First-principles data

## h-yttrium manganite (P6_3cm)
r²SCANh results
computed E_gap: 2.08 eV
expt.: optical gap 1.28 eV (hexagonal, single crystal, 298 K, absorption edge)

## Na2Ga2GeS6 (Fdd2), single point on the r2SCAN geometry
G₀W₀@PBE results
computed E_gap: 4.23 eV
expt.: band gap 3.29 eV (orthorhombic)

## InPS4 (I-4), single point on the r2SCAN geometry
HSE06 hybrid DFT results
computed E_gap: 3.50 eV
expt.: band gap 3.44 eV

## calcium hexaboride (Pm-3m)
r²SCAN0 results
computed E_gap: 1.09 eV
expt.: band gap 1.0 eV

## AgGaTe2 (I-42d)
optB88-vdW results
computed E_gap: 0.08 eV
expt.: band gap 1.32 eV (chalcopyrite, 300 K)

## α-AgGaO2 (R-3m)
HSE06 hybrid DFT results
computed E_gap: 2.03 eV
expt.: optical gap 2.38 eV (optical onset)

## NaCl-type lanthanum nitride
vdW-DF-cx results
computed E_gap: 0.00 eV

## RbCuZrSe3 (Cmcm)
HSE06 hybrid DFT results
computed E_gap: 1.05 eV
expt.: band gap 0.95 eV (diffuse reflectance)

## BaTiSi3O9 (P-6c2)
r2SCAN meta-GGA results
computed E_gap: 3.69 eV

## PbCu2O2 (C2/c), on the r2SCAN structure
B3LYP results
computed E_gap: 2.11 eV
expt.: band gap 1.7 eV (powder, optical measurement)

## rock-salt cesium fluoride (Fm-3m), single point on the r2SCAN geometry
HSE06 hybrid DFT results
computed E_gap: 7.26 eV
expt.: band gap 9.9 eV

## lithium calcium aluminum fluoride (P-31c)
HSE06 hybrid DFT results
computed E_gap: 10.11 eV
expt.: optical gap 11.07 eV (VUV absorption edge at 112 nm)

## trigonal cesium antimony chloride (P321), structure from r2SCAN with the rVV10 vdW correction
LC-ωPBE results
computed E_gap: 7.26 eV
expt.: band gap 2.96 eV (powder, diffuse reflectance)

## α-FeP4 (P21/c), on the r2SCAN structure
CAM-B3LYP results
computed E_gap: 4.82 eV
expt.: band gap 0.32 eV (monoclinic, 300 K, thermal gap, twice the resistivity activation energy, resistivity vs temperature)

## β-gallium(II) sulfide (P6_3/mmc)
GGA-PBE results
computed E_gap: 2.00 eV
expt.: band gap 2.55 eV (derivative of transmittance and reflectance spectra)

## Ba2B10O17 (P-1), single point on the r2SCAN geometry
HSE06 with spin-orbit coupling results
computed E_gap: 7.63 eV

## TlInP2Se6 (P-1), on the r2SCAN+rVV10 structure
evGW0 results
computed E_gap: 2.59 eV

## YCrO4 (I41/amd)
vdW-DF3-opt2 results
computed E_gap: 0.00 eV

## Cs2Hg3S4 (Ibam), structure from r2SCAN with the rVV10 vdW correction
HSE06 with spin-orbit coupling results
computed E_gap: 2.89 eV
expt.: band gap 2.8 eV

## BaEu2ZnO5 (Pnma)
r²SCAN+D4 results
computed E_gap: 0.25 eV

## alpha-tin monoxide (P4/nmm)
HSE06 hybrid DFT results
computed E_gap: 0.75 eV
expt.: band gap 0.7 eV (indirect, approximate)

## Dy4GaSbS9 (Aea2), on the r2SCAN structure
B3LYP results
remark: 4f levels left out
computed E_gap: 3.54 eV
expt.: band gap 2.58 eV (orthorhombic)

## delafossite cuprous chromite
HSE06 hybrid DFT results
computed E_gap: 3.29 eV
expt.: band gap 3.2 eV

## NaLiHSiB3O8 (P21/c)
r²SCAN+rVV10 results
computed E_gap: 6.01 eV

## alpha-GeSe (Pnma)
vdW-DF-cx results
computed E_gap: 0.47 eV
expt.: band gap 1.0 eV (single crystal, optical absorption)

## bismuth telluroiodide (P3m1)
HSE06, corrected for spin-orbit coupling results
computed E_gap: 0.66 eV
expt.: band gap 0.38 eV (trigonal layered ambient-pressure phase)

## lanthanum hexaboride (Pm-3m)
r²SCAN+D4 results
computed E_gap: 0.00 eV

## BST50 (Fm-3m), single point on the r2SCAN geometry
HSE06 hybrid DFT results
computed E_gap: 3.27 eV
expt.: Ba0.5Sr0.5TiO3 (alloy, Pm-3m): optical gap 3.05 eV (film, spin-coated at 5500 rpm on Si, annealed at 850 C, Tauc plot from reflectance)

## Cs3Cu2I5 (Pnma)
HSE06+D3 results
computed E_gap: 3.98 eV
expt.: band gap 3.8 eV (single crystal)

## zinc-blende beryllium selenide, single point on the r2SCAN geometry
r²SCAN0 results
computed E_gap: 4.46 eV
expt.: band gap 4.0 eV

## Cu2MgSiS4 (Pmn21), on the r2SCAN structure
HSE06 with spin-orbit coupling results
computed E_gap: 3.07 eV
expt.: band gap 3.2 eV (powder, UV/Vis/NIR diffuse reflectance)

## gadolinium iron borate (R32)
HSE06 hybrid DFT results
computed E_gap: 3.77 eV